Sn2Ge2S3Te (space group Pm, #6) was studied in rev-vdW-DF2, where its directionally averaged hole effective mass (harmonic mean) equals 0.923 m_0.

Within PBEsol, cobalt at a substitutional site in Au (space group Fm-3m, #225) (x_Co = 3.7%) is found to have a density of states within about 0.4 eV of the Fermi energy of 0.394 states/eV per atom, a DOS spin polarization near E_F of -34.42 %, a cell spin magnetic moment of 1.168 μB and a largest on-site spin moment of 1.654 μB.

A (110)-oriented film of InTe (thickness ~13 Å, Pb replacing the outermost In atoms) was studied in PBEsol, where its mean NN distance equals 3.019 Å, its geometric thickness (center to center of the outermost atoms) equals 11.02 Å and its substituent–host NN distance in the slab equals 3.049 Å.

In4Ga2ScAlN8 (space group C2, #5) was studied in PBE, where its crystallographic density D_x equals 5.817 g cm⁻³, its mean NN distance equals 2.012 Å, its unit-cell edge length a equals 6.829 Å, its lattice parameter b equals 9.573 Å, its unit cell dimension c equals 6.835 Å and its cell angle beta (conventional cell) equals 90.04 degrees.

the (111) CaF2 surface (space group Fm-3m, #225) (18.8 Å slab) was studied in PBEsol (remark: doubtful: it includes the strain energy of another functional's geometry), where its E_surf equals 0.4 J/m2. Measurements on it find a surface energy of 0.45 J/m² (single crystal, (111) face, low temperature, cleavage).

A fluorine-on-oxygen substitution (4-fold site) in Sc3PO7 (space group R3m, #160) (x_F = 7.14%) was studied in PBEsol, where its theoretical width of the largest electronic gap close to E_F equals 4.144 eV and its theoretical energy gap between occupied and unoccupied states equals 0.093 eV.

A lead-on-silver substitution in ScAgSn (space group P-62m, #189) (x_Pb = 11.1%) was studied in LDA, where its density of states within about 0.4 eV of the Fermi energy equals 0.487 states/eV per atom.

Within MACE-MPA-0 (machine-learned potential), a chlorine-on-selenium substitution in ordered WS1.5Se0.5 (space group P3m1, #156) (substitution level 1/4) (remark: doubtful: it includes the strain energy of another functional's geometry) is found to have an energy of substitution of 0.2 eV.

Within HSE06+D3(BJ), Cs2RbTaO8 (space group I-42m, #121) is found to have a theoretical width of the largest electronic gap close to E_F of 5.593 eV and a theoretical energy gap between occupied and unoccupied states of 5.593 eV.

the (100) PtCoAl surface (space group I4mm, #107) (6.9 Å slab) was studied in PBEsol, where its workfunction equals 4.8 eV.

The (11-20) surface of Al5P2As3 (space group R3m) (6.0 Å film) was studied in PBE, where its EA equals 5.1 eV.

Within RPBE, the (001) scheelite-type SrMoO4 surface (space group I41/a, #88) (12.2 Å slab) is found to have an EA of 3.4 eV.

Within PBE0, a titanium-on-indium substitution (site 1 of 3) in ordered Sc0.5In0.5N (space group P3m1, #156) (substitution level 1/9) is found to have a theoretical energy gap between occupied and unoccupied states of 0.000 eV.

Within PBEsol, a neutral vacancy on the oxygen sublattice (next to 2 Fe) in Sr3CuFe2O6 (space group P4/mmm, #123) (supercell size: 48 atoms, reference: pure elements) is found to have a formation enthalpy of 4.5 eV.

Within PBEsol, a (111)-oriented film of LiZn (thickness ~14 Å, Mg replacing the outermost Li atoms) (remark: doubtful) is found to have a density of states within about 0.2 eV of the Fermi energy of 0.354 states/eV per atom.

Within r2SCAN, a silicon-on-boron substitution in RbNa2BO3 (space group Pmmn, #59) (substitution level 1/4) is found to have a cell spin magnetic moment of 1 μB and a largest on-site spin moment of 0.160 μB.

Within r2SCAN, a 2D sheet of BN (space group Fmm2, #42) (4-layer slab) is found to have a theoretical minimum vertical band gap of 4.680 eV. Experiment gives BN (hexagonal (layered), P63/mmc) a smallest direct gap of 6.42 eV (film, 300 K, photocurrent excitation spectroscopy).

Lu2AlGaB8 (space group Amm2) was studied in r2SCAN, where its highest Γ-point phonon frequency of the simulation cell equals 980.2 1/cm and its LuAlB4–LuGaB4 mixing energy (Cmmm endmembers as reference) equals 1.425 meV atom⁻¹.

bcc Fe (space group Im-3m) was studied in LDA, where its density of states within about 0.2 eV of the Fermi energy equals 0.984 states/eV per atom, its avg. Fermi velocity v_F equals 4.140 10⁵ m/s, its DOS spin polarization near E_F equals 40.72 % and its largest on-site spin moment equals 2.049 μB. When it is measured, the ordered moment is 2.2 μB (for Fe, polarized neutron diffraction).

Within LDA (VWN), ordered Mg0.5Zn0.5I2 (space group P2/m, #10) is found to have a theoretical E_g of 1.8 eV.

Pd2Se3S (space group Pc) was studied in rev-vdW-DF2, where its unit-cell edge length a equals 5.863 Å, its unit cell dimension c equals 5.770 Å and its cell angle beta (conventional cell) equals 90.31 degrees.

InGaSSe (space group R3m, #160) was studied in PBE+D3(BJ), where its electron effective mass equals 0.12 m_0.

Within PBEsol, the (010) orthorhombic Cd2SnO4 surface (14.9 Å slab) is found to have a mean NN distance of 2.112 Å, a vertical distance between the film's topmost and bottommost nuclei of 13.63 Å and a min. internuclear distance of 2.048 Å.

Within LDA, Hf3Zr5C2N6 (space group Pm) (remark: doubtful: it includes the strain energy of another functional's geometry) is found to have an E_f of -2.1 eV per atom.